At the HSE06 level, AgCl [R3m] shows a calculated smallest direct gap of 1.31 eV. In the lab, AgCl (Fm-3m) shows a smallest direct gap of 5.15 eV.
At the HSE06 level, NaYS2 [P63mc] shows a calculated smallest direct gap of 4.11 eV, a mass per unit volume of 3.19 g/cm3 and a ΔE vs. competing phases of 26 meV per atom.
At the HSE06 level, elpasolite YNaCs₂Br₆ shows a calculated smallest direct gap of 5.51 eV, a mass per unit volume of 3.80 g/cm3 and a ΔE vs. competing phases of -12 meV per atom. As measured, YNaCs2Br6 (Fm-3m) has a density of 3.9 g/cm³ (Ce-doped).
According to HSE06, Au2AsPO6 [Cm] has a calculated smallest direct gap of 2.82 eV, a mass per unit volume of 4.58 g/cm3 and a ΔE vs. competing phases of 84 meV per atom.
At the r²SCAN+rVV10 level, tetragonal MnLa₂O₂Cl₄ [P-4m2, no. 115] shows a calculated smallest direct gap of 3.47 eV.
At the r²SCAN+rVV10 level, monoclinic SnCdNa₂Se₄ [Pc, no. 7] shows a calculated smallest direct gap of 1.92 eV.
At the HSE06 level, cubic SBr₄ [I-43m, no. 217] shows a calculated smallest direct gap of 2.55 eV.
According to HSE06, Au12Se2S5 [P2] has a calculated smallest direct gap of 2.35 eV.
At the r2SCAN level, monoclinic Na₃Nb₃O₁₂B₂ [Cm, no. 8] shows a calculated smallest direct gap of 3.39 eV.
At the HSE06 level, tetragonal KRbIF₂ [I4/mmm, no. 139] shows a calculated smallest direct gap of 2.39 eV.
According to HSE06, orthorhombic ScLuS₃ [Pnma, no. 62] has a calculated smallest direct gap of 2.98 eV.
According to r²SCAN+rVV10, Hg3ReO6 [P-1] has a calculated smallest direct gap of 1.96 eV.
At the r2SCAN level, orthorhombic YEuBrF₄ [Pmma, no. 51] shows a calculated smallest direct gap of 1.27 eV.
According to HSE06, orthorhombic Gd₂OSe₂ [Pnma, no. 62] has a calculated smallest direct gap of 2.45 eV.
According to HSE06, HfOS [P4/nmm] has a calculated smallest direct gap of 1.99 eV.
At the HSE06 level, trigonal HfTlCsF₆ [P-3, no. 147] shows a calculated smallest direct gap of 7.01 eV.
At the r²SCAN+U level, Bi4NiCoO8 [P4cc] shows a calculated smallest direct gap of 2.06 eV.
At the r2SCAN level, Pb2MnTiO6 [I4mm] shows a calculated smallest direct gap of 1.35 eV.
According to HSE06, tetragonal HfThO₄ [I4₁/amd, no. 141] has a calculated smallest direct gap of 5.74 eV.
According to r²SCAN+U, orthorhombic Co₂F₇ [C222₁, no. 20] has a calculated smallest direct gap of 1.68 eV.
According to HSE06, monoclinic Bi₂AuAg₂K₃ [C2/m, no. 12] has a calculated smallest direct gap of 1.26 eV.
According to HSE06, RbClF2 [P4/mmm] has a calculated smallest direct gap of 4.60 eV.
According to r²SCAN+U, rhombohedral FeCuF₆ [R-3, no. 148] has a calculated smallest direct gap of 1.86 eV.
At the r²SCAN+rVV10 level, CsCl-type TlBr [Pm-3m, no. 221] shows a calculated smallest direct gap of 2.18 eV. In the lab, TlBr (Pm-3m) shows a smallest direct gap of 3.02 eV.
At the HSE06 level, orthorhombic K₅CsO₂I₂ [Cmmm, no. 65] shows a calculated smallest direct gap of 2.00 eV.
According to HSE06, RaBaHf2O6 [P4/mmm] has a calculated smallest direct gap of 5.30 eV, a mass per unit volume of 9.19 g/cm3 and a ΔE vs. competing phases of 0 meV per atom.
At the HSE06 level, monoclinic LiBN₂H₆ [C2, no. 5] shows a calculated smallest direct gap of 5.56 eV, a mass per unit volume of 1.01 g/cm3 and a ΔE vs. competing phases of 43 meV per atom.
At the PBE level, monoclinic NbBiO₄ [Cc, no. 9] shows a calculated smallest direct gap of 3.09 eV. When NbBiO4 (P-1) is measured, the optical gap is 3.36 eV (at an unstated temperature, by diffuse reflectance, on a polycrystal).
According to HSE06, AlBO3 [P21/c] has a calculated smallest direct gap of 7.99 eV.
At the HSE06 level, CuAu-ordered AgInSe2 [P-4m2] shows a calculated smallest direct gap of 0.73 eV. As measured, AgInSe2 (chalcopyrite, I-42d) has a band gap of 1.24 eV.
According to HSE06, tetragonal PdNa₃H₅ [P4/mbm, no. 127] has a calculated smallest direct gap of 3.42 eV.
At the r²SCAN+U level, monoclinic Zr₂CrKO₆ [P2/m, no. 10] shows a calculated smallest direct gap of 3.04 eV.